## Mg2 N2 O1 Ta1 in P3̄m1
r²SCAN results
net moment: 0.00 μB/atom

## Nd1 Se1 Te1 in P4/nmm
r2SCAN+rVV10 results
density: 7.04 g/cm³
energy above competing phases: 62 meV/atom
states at Fermi level: 0.20 per eV per atom

## Ag4AsSe4Cl in P21
r²SCAN results
density: 5.66 g/cm³
energy above competing phases: 10 meV/atom
cohesive energy: 2.80 eV/atom

## In1 Ti1 Zn2 in P4/mmm
r²SCAN results
density: 7.39 g/cm³
energy above competing phases: -2 meV/atom
cohesive energy: 2.73 eV/atom
states at Fermi level: 0.42 per eV per atom

## As1 Co1 O4 Tl1 in P2₁, temperature: 300
Boltzmann equation in PET-OMat, on a structure that the potential relaxed and DFT didn't results
share of the lattice thermal conductivity that is tunnelling between modes at 300 K by the Boltzmann equation in a learned potential: 55.64 %
share of the heat-carrying phonons' scattering that is by four-phonon collisions at 300 K by the Boltzmann equation in a learned potential: 22.7 %
free path beyond which half of the heat is carried at 300 K by the Boltzmann equation in a learned potential: 1.3 nm
lattice thermal conductivity along a at 300 K by the Boltzmann equation in a learned potential: 0.39 W/(m K)
lattice thermal conductivity along b at 300 K by the Boltzmann equation in a learned potential: 0.73 W/(m K)
lattice thermal conductivity along c at 300 K by the Boltzmann equation in a learned potential: 0.50 W/(m K)

## F2 Hf4 N3 in P3̄m1
r2SCAN+D4 results
shear modulus: 45 GPa
Young's modulus: 117 GPa

## Ba4 Ga1 N4 Zn1 in C2/m
optB86b-vdW results
density: 5.57 g/cm³
energy above competing phases: 38 meV/atom
states at Fermi level: 0.36 per eV per atom

## I1 O1 Tm1 in P4/nmm, temperature: 300
r2SCAN+D4 results
lattice thermal conductivity along c at 300 K by the Boltzmann equation in r2SCAN: 0.54 W/(m K)

## Ca1 O2 in I4/mmm, gap: own, wavelength: 589, thickness: 500
r2SCAN with independent particles and r2SCANh's gap, at long wavelengths results
long-wave refractive index by independent particles: 1.78
long-wave birefringence by independent particles: 0.158
measured: refractive index 1.895 (tetragonal, at 589 nm)

## Bi1 Se1 Te1 Tl1 in R3m, temperature: 300
Boltzmann equation in PET-MAD, on a structure that the potential relaxed and DFT didn't results
share of the lattice thermal conductivity that is tunnelling between modes at 300 K by the Boltzmann equation in a learned potential: 14.63 %
share of the heat-carrying phonons' scattering that is by four-phonon collisions at 300 K by the Boltzmann equation in a learned potential: 12.3 %
free path beyond which half of the heat is carried at 300 K by the Boltzmann equation in a learned potential: 10.0 nm
lattice thermal conductivity along a at 300 K by the Boltzmann equation in a learned potential: 1.00 W/(m K)
lattice thermal conductivity along b at 300 K by the Boltzmann equation in a learned potential: 1.00 W/(m K)
lattice thermal conductivity along c at 300 K by the Boltzmann equation in a learned potential: 0.72 W/(m K)

## Ba3Ti3O6(BO3)2 in P-62m
r²SCAN results
density: 4.99 g/cm³
energy above competing phases: 14 meV/atom
cohesive energy: 6.55 eV/atom

## C1 Li2 Lu2 O2 in R3̄m
r²SCAN results
remark: without LO-TO splitting
top optical phonon: 669 cm-1

## La1 Ni1 P2 in Pnma
r²SCAN results
volume: 18.7 Å³/atom

## Ca2BeSi3 in P6/mmm, (10-11) surface
r²SCAN results
surface energy: 1.10 J/m2

## Cs1 S8 V4 in C2
r²SCAN results
volume: 25.8 Å³/atom

## 2H-CuCrO₂
r2SCAN+U, at 300 K with vibrations results
volume at 300 K with vibrations by r2SCAN+U: 11.03 Å³ per atom
measured: volume 10.92 Å³/atom (diffraction)

## Co5 Ge5 Li3 Sc1 Ti1 V3 in Cm
r2SCAN+rVV10 results
shear modulus: 101 GPa
Young's modulus: 250 GPa

## PdIn in P63/mmc
r2SCAN+rVV10 results
density: 9.22 g/cm³
energy above competing phases: 99 meV/atom
cohesive energy: 4.03 eV/atom
states at Fermi level: 0.34 per eV per atom

## K1 Sb1 Sn1 in P6₃mc, carriers: electrons
a thermal average over PBEsol's bands (fitted to HSE06's, with spin-orbit coupling) results
electrons' conductivity mass on HSE06's bands: 0.255 mₑ

## Mg2Rh3Sb in R-3m, (11-26) surface
GGA-PBEsol results
surface energy: 1.49 J/m2

## Pt1 Si2 in Pnnm
r²SCAN results
bulk modulus: 161 GPa

## ordered BeSe₀.₅S₀.₅ in P4̄m2
HSE results
computed band gap: 3.41 eV

## Al2 O5 Si1 in Pnnm, temperature: 600
Boltzmann equation in r2SCAN results
mean lattice thermal conductivity in r2SCAN at 600 K: 5.8 W/(m K)
lattice thermal conductivity in its worst direction at 600 K by the Boltzmann equation in r2SCAN: 3.90 W/(m K)
ratio of the best direction's lattice thermal conductivity to the worst's at 600 K by the Boltzmann equation in r2SCAN: 1.89
mean width of the phonons, as a share of their frequency, at 600 K by the Boltzmann equation in r2SCAN: 3.95 %
share of the lattice thermal conductivity that is tunnelling between modes at 600 K by the Boltzmann equation in r2SCAN: 21.63 %

## B2 C1 Lu1 Ni2 in I4/mmm
r²SCAN results
logarithmic mean energy of the phonons that couple in r2SCAN: 22.8 meV
London penetration depth without defects in r2SCAN: 60 nm
coherence length without defects in r2SCAN: 12 nm
spread of the superconducting gap over the Fermi surface in r2SCAN: 83 %
product of λ and the phonons' mean square energy in r2SCAN: 1617 meV²
depairing current density without defects: 235 MA/cm²

## Ba1 Cs1 P1 in P6₃/mmc
r2SCAN+rVV10 results
density: 4.93 g/cm³
cohesive energy: 3.06 eV/atom

## Hg2 In3 in R3̄m
r²SCAN results
volume: 25.9 Å³/atom

## FeCoNi2 in P42/mmc, (112) surface
r²SCAN results
work function: 4.94 eV

## Ti6ON in P-31c
r²SCAN results
net moment: 0.00 μB/atom

## Cu2 Rb2 S4 Ti1(001) surface in P4₂/mcm
r²SCAN results
surface energy: 0.35 J/m2

## delafossite CuAlO₂ in R3̄m
r²SCAN results
mean linear thermal expansion at 300 K in the full quasi-harmonic approximation by r2SCAN: 6.6 10⁻⁶/K
share of the positive part of the expansion at 300 K that modes with a negative Grüneisen parameter cancel, by r2SCAN: 0.00 %
ratio of the lattice thermal conductivity to the linear expansion at 300 K in r2SCAN: 9.58 MW/m
measured: linear thermal expansion coefficient 11 10⁻⁶/K (delafossite, along a)

## ordered RbAl₃GeSb₁.₅As₀.₅ in Pm
HSE results
volume: 28.8 Å³/atom

## LiIn3Ta2O6 in P63/mcm
r2SCAN+rVV10 results
net moment: 0.00 μB/atom